{"formula": "Hf2ZrAl3", "sg": "Cmmm", "case": "on the lattice of Hf2ZrIn3", "xc": "HISS", "calculated band-gap energy [eV]": 0.00}
{"formula": "AsRb3Se4", "sg": "I-43m, no. 217", "xc": "PET-OMAD-S (machine-learned potential)", "elastic tensor component C11 [GPa]": 28.78, "elastic tensor component C12 [GPa]": 6.60, "elastic tensor component C44 [GPa]": -3.16}
{"formula": "Al3Fe2Mn", "sg": "P4/mmm, no. 123", "case": "at 12 GPa", "xc": "PET-OMat-S (machine-learned potential)", "average volume per atom [A^3/atom]": 11.4}
{"formula": "Pd3Cd", "sg": "Pm-3m", "xc": "HISS", "calculated band-gap energy [eV]": 0.00}
{"formula": "BaGa4O10Pb3", "sg": "P1, no. 1", "xc": "DFT (r2SCAN)", "remark": "without LO-TO splitting", "highest optical phonon frequency at Γ [cm^-1]": 817}
{"formula": "AgCuGa2Zr8", "sg": "P422, no. 89", "xc": "SG4", "near-Fermi-level density of states (DOS, window half-width ≈ 0.4 eV) [states/eV per atom]": 1.102, "ΔH_mix relative to Zr4CuGa (I422) and Zr4AgGa (I422) [meV atom⁻¹]": -0.072}
{"formula": "BeTe4Zn3", "sg": "P-43m, no. 215", "xc": "DFT (PBEsol)", "formation energy per atom [eV per atom]": -0.38}
{"formula": "ThCr2Si2-type As2BaRh2", "xc": "DFT (r2SCAN)", "volumetric mass density [g/cm³]": 7.652, "average distance from each atom to its closest neighbor [Å]": 2.643, "lattice constant a [Å]": 4.051, "lattice parameter c [Å]": 13.04, "average Rh-site bond length (4 nearest neighbors) [Å]": 2.446, "expt.": "a = 4.053, c = 12.77 Å (tetragonal ThCr2Si2 type, single crystal X-ray diffraction)"}
{"formula": "SnSr4Te5", "sg": "I4/mmm, no. 139", "xc": "DFT (r2SCAN)", "calculated direct band gap [eV]": 1.058}
{"formula": "CaMg2Se3", "sg": "Immm, no. 71", "xc": "HSEsol", "calculated band-gap energy [eV]": 3.13}
{"formula": "In4Al4NAs7", "sg": "R3m", "case": "at 3 GPa", "xc": "DFT (PBEsol)", "average volume per atom [A^3/atom]": 22.7}
{"formula": "Ni2Pt3Ru", "sg": "P3m1, no. 156", "xc": "PET-OMat-S (machine-learned potential)", "polycrystalline shear modulus in the Voigt-Reuss-Hill approximation [GPa]": 59.66, "Hill-averaged Young's modulus [GPa]": 165.0, "elastic tensor component C11 [GPa]": 370.0, "elastic tensor component C12 [GPa]": 188.5, "elastic tensor component C13 [GPa]": 167.7, "elastic tensor component C33 [GPa]": 329.5}
{"formula": "orthorhombic MgGeN2", "sg": "Pna21", "xc": "r²SCAN+D3(BJ)-ATM", "remark": "doubtful: it includes the strain energy of another functional's geometry", "formation energy per atom [eV per atom]": -0.78}
{"formula": "MoNiPt2", "sg": "P4/mmm, no. 123", "xc": "MACE-MPA-0 (machine-learned potential)", "incompressibility [GPa]": 249}
{"formula": "NiAu5", "sg": "Cmmm", "xc": "hybrid DFT (HSE06)", "average volume per atom [A^3/atom]": 16.4}
{"formula": "HLiO3Y2", "sg": "Immm, no. 71", "xc": "RPA@r²SCAN", "remark": "doubtful: it includes the strain energy of another functional's geometry", "formation energy per atom [eV per atom]": -2.86}
{"formula": "Bi2CaMg2", "sg": "P-3m1, no. 164", "case": "at 1 GPa", "xc": "DSH", "calculated band-gap energy [eV]": 1.11}
{"formula": "HfIn3Nb2Ti6", "sg": "Cmmm, no. 65", "xc": "MACE-MPA-0 (machine-learned potential)", "polycrystalline shear modulus in the Voigt-Reuss-Hill approximation [GPa]": 30.39, "Hill-averaged Young's modulus [GPa]": 82.98, "maximum zone-centre vibrational frequency of the computational cell [cm^-1]": 209.7, "ν_H": 0.365, "longitudinal sound velocity v_l (polycrystalline) [km s⁻¹]": 4.426, "polycrystalline shear wave velocity [km s⁻¹]": 2.039}
{"formula": "thortveitite (Sc2Si2O7)", "sg": "C2/m", "xc": "AM05", "calculated band-gap energy [eV]": 4.29}
{"formula": "Bi2GaS6Sc", "sg": "Pm, no. 6", "xc": "PBE0", "calculated band-gap energy [eV]": 2.44}
{"formula": "Li2MgCdBiSb", "sg": "Pmm2", "xc": "DFT (PBEsol)", "remark": "without LO-TO splitting", "highest optical phonon frequency at Γ [cm^-1]": 310}
{"formula": "Au4H4SSe3", "sg": "Cm, no. 8", "xc": "rev-vdW-DF2", "remark": "doubtful: it includes the strain energy of another functional's geometry", "formation energy per atom [eV per atom]": 0.01}
{"formula": "calcium fluoroberyllate", "sg": "I4_1/a, no. 88", "case": "+3.6% shear strain between [110] and [001]", "xc": "hybrid DFT (HSE06)", "calculated direct band gap [eV]": 10.36, "ΔE vs. the undeformed cell [meV atom⁻¹]": 1.862, "σ_shear [GPa]": 1.506}
{"formula": "Cu2O2Sr", "sg": "I4_1/amd, no. 141", "xc": "DFT (PBEsol)", "average volume per atom [A^3/atom]": 14.4}